Simulation summary

compound; symmetry; method; result; expt.
rhombohedral Cu2Cl3; R-3c; DFT (LDA); "density 4.583 g/cm³; ⟨d_NN⟩ 2.368 Å; cell length a 5.982 Å; unit-cell parameter c 16.38 Å; mean bond length between the Cu site and its 6 nearest neighbours 2.406 Å"; -
TaNb2TiC3; R3m; DFT-PBE; "density 8.692 g/cm³; ⟨d_NN⟩ 2.185 Å; cell length a 3.131 Å; unit-cell parameter c 30.43 Å; mean bond length between the Ti site and its 3 nearest neighbours 2.134 Å"; -
orthorhombic CsLuNiO3; Imm2; DFT (LDA); "density 8.300 g/cm³; ⟨d_NN⟩ 2.037 Å; cell length a 3.603 Å; unit-cell edge length b 3.825 Å; unit-cell parameter c 12.04 Å; mean bond length between the Ni site and its 4 nearest neighbours 1.976 Å"; -
monoclinic SnPbSi; Cm; DFT-PBEsol; "density 6.317 g/cm³; ⟨d_NN⟩ 2.548 Å; cell length a 14.67 Å; unit-cell edge length b 4.408 Å; unit-cell parameter c 6.360 Å; lattice angle β of the conventional cell 115.2 degrees"; -
AgAuF4; I4/mcm; DFT-PBE; "density 6.644 g/cm³; ⟨d_NN⟩ 2.077 Å; cell length a 5.899 Å; unit-cell parameter c 10.94 Å; mean bond length between the Ag site and its 8 nearest neighbours 2.572 Å"; a = 5.791, c = 10.817 Å (synchrotron powder XRD)
rhombohedral SiSn; R3m; DFT-PBE; "density 4.364 g/cm³; ⟨d_NN⟩ 2.625 Å; cell length a 4.287 Å; unit-cell parameter c 52.65 Å; mean bond length between the Sn site and its 4 nearest neighbours 2.628 Å"; -
Na2Hg2CS; P-6m2; DFT (LDA); "density 6.881 g/cm³; ⟨d_NN⟩ 2.581 Å; cell length a 4.174 Å; unit-cell parameter c 7.858 Å; mean bond length between the S site and its 3 nearest neighbours 2.410 Å"; -
cubic BaZrO3; Pm-3m; DFT (LDA); "density 6.410 g/cm³; ⟨d_NN⟩ 2.249 Å; cell length a 4.153 Å; average Ba-site bond length (first coordination sphere) 2.937 Å"; density = 6.24 g/cm³ (cubic perovskite), a = 4.192 Å (cubic perovskite, powder, 300 K, X-ray diffraction)